First-principles data

Calculations on ClInSc2Se4 (C2/m) with GGA-PBEsol yield a shear modulus (VRH average) of 33.16 GPa, a VRH-averaged elastic modulus E of 86.08 GPa, a VRH Poisson's ratio of 0.298, a longitudinal acoustic velocity (polycrystalline average) of 4.616 km/s and a polycrystalline transverse sound velocity of 2.477 km/s.
Calculations on AlC4Cs2O12Sc (P-1) with SevenNet-0 (machine-learned potential) yield a shear modulus (VRH average) of 21.70 GPa, a VRH-averaged elastic modulus E of 56.25 GPa, a VRH Poisson's ratio of 0.296, a longitudinal acoustic velocity (polycrystalline average) of 4.810 km/s, a polycrystalline transverse sound velocity of 2.589 km/s and a Debye temperature from elastic constants of 350.4 K.
With PET-OMat-S (machine-learned potential), we obtain for Al2Fe3Ti (P4/mmm) a shear modulus (VRH average) of 85.73 GPa, a VRH-averaged elastic modulus E of 218.3 GPa, an elastic modulus C11 of 244.5 GPa, an elastic modulus C12 of 108.7 GPa, an elastic modulus C13 of 120.2 GPa and an elastic modulus C33 of 258.5 GPa.
Calculations on LaLi2Ni (Cmcm) with PET-OMat-S (machine-learned potential) (remark: doubtful: it relaxed to a cell whose proportions differ from the given one's by over 8%) yield a shear modulus (VRH average) of 15.02 GPa, a VRH-averaged elastic modulus E of 39.22 GPa, a VRH Poisson's ratio of 0.306, a longitudinal acoustic velocity (polycrystalline average) of 3.527 km/s, a polycrystalline transverse sound velocity of 1.866 km/s and a Debye temperature from elastic constants of 227.4 K.
With PET-OMAD-S+D3(BJ) (machine-learned potential), we obtain for ordered Cd0.375Zn0.625Te (R3m) a shear modulus (VRH average) of 19.00 GPa, a VRH-averaged elastic modulus E of 50.61 GPa, an elastic modulus C11 of 78.33 GPa, an elastic modulus C12 of 35.64 GPa, an elastic modulus C13 of 33.31 GPa and an elastic modulus C33 of 91.04 GPa.
Calculations on Ga2O11Si3Sn (P1) with MACE-MPA-0+D3(BJ) (machine-learned potential) yield a shear modulus (VRH average) of 27.92 GPa, a VRH-averaged elastic modulus E of 70.52 GPa and a VRH Poisson's ratio of 0.263.
With SevenNet-l3i5 (machine-learned potential), we obtain for Re3Si (Fm-3m) a shear modulus (VRH average) of 56.47 GPa, a VRH-averaged elastic modulus E of 158.4 GPa, an elastic modulus C11 of 310.1 GPa, an elastic modulus C12 of 250.3 GPa, an elastic modulus C44 of 86.33 GPa and a VRH Poisson's ratio of 0.402.
Calculations on Al2Mn6O (P-3m1) with MACE-MPA-0 (machine-learned potential) yield a shear modulus (VRH average) of 26.36 GPa, a VRH-averaged elastic modulus E of 69.57 GPa, an elastic modulus C11 of 103.6 GPa, an elastic modulus C12 of 54.74 GPa, an elastic modulus C13 of 46.26 GPa and an elastic modulus C33 of 82.53 GPa.
With PET-OMat-S (machine-learned potential), we obtain for ordered Mg0.1Hg0.1Zn0.8Se0.6Te0.4 (C2) a shear modulus (VRH average) of 21.85 GPa, a VRH-averaged elastic modulus E of 56.74 GPa, a VRH Poisson's ratio of 0.298, a longitudinal acoustic velocity (polycrystalline average) of 3.776 km/s, a polycrystalline transverse sound velocity of 2.024 km/s and a Debye temperature from elastic constants of 224.4 K.
Calculations on ordered Mg0.5Zn0.5Sc2Ag (R-3m) with PET-OMat-S (machine-learned potential) yield a shear modulus (VRH average) of 28.93 GPa, a VRH-averaged elastic modulus E of 75.97 GPa, an elastic modulus C11 of 115.7 GPa, an elastic modulus C12 of 50.03 GPa, an elastic modulus C13 of 37.53 GPa and an elastic modulus C33 of 128.0 GPa.
Calculations on CoGe2Ta (P4/nmm) (in the HfCoGe2 lattice) with SevenNet-0 (machine-learned potential) yield a shear modulus (VRH average) of 43.58 GPa, a VRH-averaged elastic modulus E of 118.8 GPa, an elastic modulus C11 of 179.0 GPa, an elastic modulus C12 of 136.5 GPa, an elastic modulus C13 of 119.5 GPa and an elastic modulus C33 of 188.9 GPa.
Calculations on AlCo3Fe2 (C2/m) with PET-OMat-S (machine-learned potential) yield a shear modulus (VRH average) of 76.22 GPa, a VRH-averaged elastic modulus E of 198.3 GPa, a VRH Poisson's ratio of 0.301, a longitudinal acoustic velocity (polycrystalline average) of 5.952 km/s, a polycrystalline transverse sound velocity of 3.177 km/s and a Debye temperature from elastic constants of 467.3 K.
With rigid-ion Morse (force field), we obtain for O7Sc2Ti2 (Fd-3m) a shear modulus (VRH average) of 79.56 GPa, a VRH-averaged elastic modulus E of 208.6 GPa, an elastic modulus C11 of 384.7 GPa, an elastic modulus C12 of 83.53 GPa, an elastic modulus C44 of 50.37 GPa and a VRH Poisson's ratio of 0.311.
With PET-OMat-S (machine-learned potential), we obtain for CoRh5Sn4Y4 (Pm) a shear modulus (VRH average) of 48.97 GPa, a VRH-averaged elastic modulus E of 127.5 GPa, a VRH Poisson's ratio of 0.302, a longitudinal acoustic velocity (polycrystalline average) of 4.575 km/s, a polycrystalline transverse sound velocity of 2.438 km/s and a Debye temperature from elastic constants of 297.7 K.
With SevenNet-l3i5 (machine-learned potential), we obtain for Cs3SO4Cl (P-43m) a shear modulus (VRH average) of 5.53 GPa, a VRH-averaged elastic modulus E of 15.66 GPa, an elastic modulus C11 of 60.47 GPa, an elastic modulus C12 of 16.69 GPa, an elastic modulus C44 of 1.04 GPa and a VRH Poisson's ratio of 0.417.
With rev-vdW-DF2, we obtain for BrCoTe (P3m1) (in the RhTeBr lattice) a shear modulus (VRH average) of 14.88 GPa, a VRH-averaged elastic modulus E of 35.94 GPa, an elastic modulus C11 of 86.03 GPa, an elastic modulus C12 of 21.42 GPa and an elastic modulus C13 of 6.68 GPa.
Calculations on PdSiZr (P-62m) with PET-OMat-S (machine-learned potential) yield a shear modulus (VRH average) of 70.13 GPa, a VRH-averaged elastic modulus E of 182.1 GPa, an elastic modulus C11 of 228.3 GPa, an elastic modulus C12 of 107.8 GPa, an elastic modulus C13 of 117.1 GPa and an elastic modulus C33 of 214.1 GPa.
Calculations on Cr2CuZr3 (Cmmm) with PET-OMat-S (machine-learned potential) yield a shear modulus (VRH average) of 33.24 GPa, a VRH-averaged elastic modulus E of 89.12 GPa, a VRH Poisson's ratio of 0.341, a longitudinal acoustic velocity (polycrystalline average) of 4.427 km/s, a polycrystalline transverse sound velocity of 2.176 km/s and a Debye temperature from elastic constants of 280.8 K.
Calculations on ilmenite-type CaO3Sn with MACE-MPA-0 (machine-learned potential) yield a shear modulus (VRH average) of 55.50 GPa, a VRH-averaged elastic modulus E of 144.6 GPa, an elastic modulus C11 of 229.8 GPa, an elastic modulus C12 of 112.0 GPa, an elastic modulus C13 of 68.51 GPa and an elastic modulus C33 of 168.5 GPa. Experimentally, CaO3Sn (Pnma) has a shear modulus of 89.3 GPa (powder, ultrasonic interferometry).
With PET-MAD-S 1.6 (machine-learned potential), we obtain for Ba3MoO6 (C2/m) a shear modulus (VRH average) of 25.16 GPa, a VRH-averaged elastic modulus E of 69.50 GPa, a VRH Poisson's ratio of 0.381, a longitudinal acoustic velocity (polycrystalline average) of 4.694 km/s, a polycrystalline transverse sound velocity of 2.057 km/s and a Debye temperature from elastic constants of 269.6 K.
With PET-OMat-S (machine-learned potential), we obtain for CuFe3O (Pm-3m) a shear modulus (VRH average) of 21.32 GPa, a VRH-averaged elastic modulus E of 59.04 GPa, an elastic modulus C11 of 109.3 GPa, an elastic modulus C12 of 73.05 GPa, an elastic modulus C44 of 23.77 GPa and a VRH Poisson's ratio of 0.384.
Calculations on InSbTe2 (P4/mmm) with GGA-PBEsol (remark: doubtful: the k-mesh, or the interpolation on it, may be too coarse) yield a shear modulus (VRH average) of 14.38 GPa, a VRH-averaged elastic modulus E of 39.51 GPa, an elastic modulus C11 of 65.28 GPa, an elastic modulus C13 of 30.75 GPa and an elastic modulus C33 of 98.52 GPa.
Calculations on BiCdInTe (R3m) with SevenNet-0+D3(BJ) (machine-learned potential) yield a shear modulus (VRH average) of 8.39 GPa, a VRH-averaged elastic modulus E of 23.49 GPa, an elastic modulus C11 of 49.96 GPa, an elastic modulus C12 of 32.74 GPa, an elastic modulus C13 of 32.17 GPa and an elastic modulus C33 of 57.55 GPa.
Calculations on Mn8Ta3TiW4 (Pm-3m) with PET-OMat-S (machine-learned potential) yield a shear modulus (VRH average) of 102.5 GPa, a VRH-averaged elastic modulus E of 269.8 GPa, an elastic modulus C11 of 414.3 GPa, an elastic modulus C12 of 160.8 GPa, an elastic modulus C44 of 88.86 GPa and a VRH Poisson's ratio of 0.317.